Calculated properties

Ge4S5TeSe2 in Cm
functional: PET-MAD-S 1.6 (machine-learned potential)
remark: without LO-TO splitting
ω_max(Γ): 330 cm^-1

La2FeAlO6 (lanthanum iron aluminum oxide) in P4/mmm
functional: PET-OMat-S (machine-learned potential)
remark: without LO-TO splitting
ω_max(Γ): 679 cm^-1

YLuCl6 (yttrium lutetium chloride), freestanding sheet
functional: DFT-r2SCAN
remark: without LO-TO splitting
ω_max(Γ): 295 cm^-1

ZnSn3O4 (zinc tin oxide) in P4mm
functional: rVV10
remark: without LO-TO splitting
ω_max(Γ): 516 cm^-1

scheelite-type KO4I
functional: MACE-MPA-0 (machine-learned potential)
remark: without LO-TO splitting
ω_max(Γ): 798 cm^-1

MoP in P-6m2, +2.4% biaxial strain in the (0001) plane, other dimensions held
functional: SevenNet-l3i5 (machine-learned potential)
remark: without LO-TO splitting
ω_max(Γ): 352 cm^-1
observed: unstrained MoP (P-6m2): highest zone-centre phonon 409 cm⁻¹ (single crystal, Raman at room temperature)

Ti2IrPdSi4 (titanium iridium palladium silicide) in Pm
functional: PET-OMat-S (machine-learned potential)
remark: without LO-TO splitting
ω_max(Γ): 396 cm^-1

HfVCN in P3m1
functional: SevenNet-l3i5 (machine-learned potential)
remark: without LO-TO splitting
ω_max(Γ): 821 cm^-1

Cd4TeS3 in P-43m, +1.6% strain applied along the [111] axis
functional: DFT-PBEsol
remark: without LO-TO splitting
ω_max(Γ): 264 cm^-1

Al2AsP in R3m
functional: PBE+D3
remark: without LO-TO splitting
ω_max(Γ): 422 cm^-1

rhombohedral BN
functional: GFN1-xTB (tight binding)
remark: without LO-TO splitting
ω_max(Γ): 1255 cm^-1
observed: highest zone-centre phonon 1366 cm⁻¹ (rhombohedral, ABC stacking, powder, Raman spectroscopy)

LaCu2InO4 (lanthanum copper indium oxide) in C2/m, (001) plane strained biaxially by +1%
functional: DFT-PBE
remark: without LO-TO splitting
ω_max(Γ): 613 cm^-1

hexagonal diamond Sn in P63/mmc
functional: DFT (LDA)
remark: without LO-TO splitting
ω_max(Γ): 193 cm^-1
observed: Sn (beta-Sn, body-centred tetragonal, I41/amd): highest zone-centre phonon 125.1 cm⁻¹ (300 K, Raman scattering)

TiVSi2 (titanium vanadium silicide) in Pmmm
functional: PET-MAD-S 1.6 (machine-learned potential)
remark: without LO-TO splitting
ω_max(Γ): 442 cm^-1

Sc2O3 (scandium oxide) in R-3c, -3% strain applied along the [1-100] axis
functional: DFT-r2SCAN
remark: without LO-TO splitting
ω_max(Γ): 662 cm^-1
observed: unstrained Sc2O3 (Ia-3): highest zone-centre phonon 669 cm⁻¹ (powder, Raman)

KNaAl2Te4 (potassium sodium aluminum telluride) in I422, +3% strain applied along the [001] axis
functional: PET-OMAD-S (machine-learned potential)
remark: without LO-TO splitting
ω_max(Γ): 324 cm^-1

NbMoS4 (niobium molybdenum sulfide) in P-6m2, +3% biaxial strain parallel to (0001), zero out-of-plane strain
functional: PBE+D3(BJ)
remark: without LO-TO splitting
ω_max(Γ): 424 cm^-1

GaAlBi2 intermetallic in P-4m2, +2% strain applied along the [001] axis
functional: DFT-PBE
remark: without LO-TO splitting
ω_max(Γ): 264 cm^-1

Al2CS in R3m
functional: PET-MAD-S 1.6 (machine-learned potential)
remark: without LO-TO splitting
ω_max(Γ): 743 cm^-1

TiNiSi in F-43m
functional: PET-MAD-S 1.6 (machine-learned potential)
remark: without LO-TO splitting
ω_max(Γ): 359 cm^-1

L12 NbRu3, (001) plane strained biaxially by -2.4%
functional: CHGNet 0.3.0 (machine-learned potential)
remark: without LO-TO splitting
ω_max(Γ): 134 cm^-1

Li2AgSb (lithium silver antimonide) in Cmcm, +2.4% biaxial strain parallel to (001), zero out-of-plane strain
functional: DFT (LDA)
remark: without LO-TO splitting
ω_max(Γ): 380 cm^-1

Bi2Pd in I4/mmm
functional: DFT (LDA)
remark: without LO-TO splitting
ω_max(Γ): 114 cm^-1

TiPtSi (titanium platinum silicide) in F-43m
functional: DFT-PBEsol
remark: without LO-TO splitting
ω_max(Γ): 302 cm^-1

WNb3 intermetallic in P4/mmm, +1.6% biaxial strain parallel to (100), zero out-of-plane strain
functional: DFT-PBEsol
remark: without LO-TO splitting
ω_max(Γ): 230 cm^-1

Hf4O7Te in Pmm2
functional: MACE-MPA-0 (machine-learned potential)
remark: without LO-TO splitting
ω_max(Γ): 684 cm^-1

zinc-blende SiGe in F-43m, at 3 GPa
functional: DFT-PBEsol
remark: without LO-TO splitting
ω_max(Γ): 424 cm^-1
observed: Si0.5Ge0.5 (diamond-type random alloy, Fd-3m): highest zone-centre phonon 490 cm⁻¹ (film, 300 K, Raman scattering)

TaNbP2 in P-6m2, at 4 GPa
functional: r2SCAN+rVV10
remark: without LO-TO splitting
ω_max(Γ): 414 cm^-1

SnPtS2Se2 in P2/m
functional: optB88-vdW
remark: without LO-TO splitting
ω_max(Γ): 291 cm^-1

BaBr2 (barium bromide) in Fm-3m, same cell size and shape as BaCl2
functional: DFT-PBEsol
remark: without LO-TO splitting
ω_max(Γ): 137 cm^-1

hcp Os, (11-20) plane strained biaxially by +2%
functional: DFT (LDA)
remark: without LO-TO splitting
ω_max(Γ): 195 cm^-1

alpha-SnO
functional: DFT (LDA)
remark: without LO-TO splitting
ω_max(Γ): 473 cm^-1